Computed values

Within r2SCAN, ZrIn3 (No. 139) is found to have a density of 8.08 g/cm³, an energy above competing phases of -17 meV/atom, a cohesive energy of 3.56 eV/atom and a states at Fermi level of 0.32 per eV per atom. Within r2SCAN, K4NbSb3O12 (No. 166) is found to have an energy of formation of -2.01 eV per atom. Within HSE06, Be2(BO3)(HF2) (No. 155) is found to have a net moment of 0.00 μB per atom. Within the learned potential PET-MAD, at its own relaxed structure and not DFT's, NaCl (No. 12) is found to have a volume in a learned potential, at its own relaxed structure of 33.85 Å³ per atom, a formation energy in a learned potential, at its own relaxed structures of -2.010 eV per atom and an energy above rivals in a learned potential, at its own relaxed structures of 94 meV per atom. When NaCl (Fm-3m) is measured, the volume is 22.43 Å³/atom (298 K, diffraction) and the formation enthalpy is -411.4 kJ/mol (298 K). Within r2SCAN+rVV10, Li6PN (R-3m) is found to have a density of 1.53 g/cm³, an energy above competing phases of 112 meV/atom and a cohesive energy of 2.77 eV/atom. Within r2SCAN+rVV10, Fe(OH)Cl2·H2O (P1) is found to have a calculated band gap of 1.48 eV. Within r2SCAN, Li3Cr2MoO6 (No. 12) is found to have a density of 4.85 g/cm³, an energy above competing phases of 66 meV/atom and a cohesive energy of 5.12 eV/atom. NaPd3Si2 (No. 44) was studied in r2SCAN, where its bulk modulus equals 115 GPa. MnTcO3 (No. 148) was studied in r2SCAN, where its self-consistent anisotropy field in r2SCAN equals 7.4 T, its self-consistent magnetic hardness κ in r2SCAN equals 3.00, its self-consistent bound on the energy product in r2SCAN equals 34 kJ/m³ and its magnetisation μ0M in r2SCAN equals 0.41 T. ScPdSn (P-62m) was studied in r2SCAN, where its volume equals 19.4 Å³ per atom. Within an optimally tuned hybrid (PBE-based, with a spin-orbit correction), NaY(CO3)2 (No. 167) is found to have a calculated excess of the least direct gap over the band gap, by the optimally tuned hybrid of 0.37 eV. Within r2SCAN, LiGaH4 (No. 63) is found to have a volume of 11.2 Å³ per atom. Within r2SCAN+U, MnCr2O5 (No. 15) is found to have a density of 5.07 g/cm³. Within PBE, KPtTe2 (C2/m) is found to have an energy of formation of -0.61 eV per atom. LuNbCo2Sb2 (No. 122) was studied in PBE, where its calculated least direct gap equals 1.21 eV. Cs3W2Cl9 (No. 160) was studied in r2SCAN+U+rVV10, where its density equals 4.46 g/cm³.